crystal; symmetry; system; functional; volume per atom [Å^3/atom]; measured
LiCu4In; No. 216; -; DFT-r2SCAN; 13.9; -
Cr4CoNiB4; No. 59; 2 + 2 superlattice; DFT-PBEsol; 8.6; -
TiGeO4; No. 113; 2 + 2 superlattice; rigid-ion Morse (force field); 9.9; -
rutile stannic oxide; -; -; DFT-HSE06; 12.1; volume = 11.92 Å³/atom (diffraction)
ordered Ba0.75Sr0.25CaSn0.5Si0.5; No. 1; 2 + 2 superlattice; DFT-PBEsol; 33.6; -
CuPtAl3; No. 13; 2 + 2 superlattice; MACE-MPA-0 (machine-learned potential); 15.5; -
CaAsH; R3m; -; SCAN+rVV10; 18.9; -
LaAuInGa2; No. 44; -; PET-MAD-S 1.6 (machine-learned potential); 22.0; -
TaTi; No. 187; 3 + 3 superlattice; EAM (force field); 17.8; -
Cd4MgHgSe4Te2; Pmn21; 2 + 2 superlattice; PET-MAD-S 1.6 (machine-learned potential); 30.6; -
TaFe4Zn; No. 216; -; MACE-MPA-0 (machine-learned potential); 12.9; -
FrKAgAuTe2; No. 156; 1 + 1 superlattice; DFT-PBEsol; 33.7; -
Ta4Nb2Mo3W3; No. 166; 1 + 1 superlattice; DFT-HSE06; 17.4; -
LaCePt8; No. 129; 2 + 2 superlattice; DFT-PBEsol; 18.3; -
potassium ytterbium diselenide; No. 194; -; DFT-r2SCAN; 28.0; KYbSe2 (R-3m): volume = 27.68 Å³/atom (293 K, diffraction)
ordered Hf0.5Ti0.5W2N; No. 99; 1 + 1 superlattice; DFT-HSE06; 13.3; -
CsAuHgTe2; No. 67; -; DFT-r2SCAN; 38.0; -
GeSe2; P21/c; -; HSE06+D3; 29.1; -
AgGaSeS; No. 25; 1 + 1 superlattice; TPSS; 23.6; -
ordered Ba0.5Sr0.5C2; No. 12; 2 + 2 superlattice; rMS-RPBEl; 22.3; -
ZnSbP; No. 160; -; DFT-HSE06; 20.5; -
Ir4Rh; No. 87; -; DFT-r2SCAN; 14.2; -
V6RhGa; No. 200; -; PET-OMat-S (machine-learned potential); 13.7; -
ordered Sr0.5Ca0.5AgP; No. 164; -; DFT-PBEsol; 21.4; -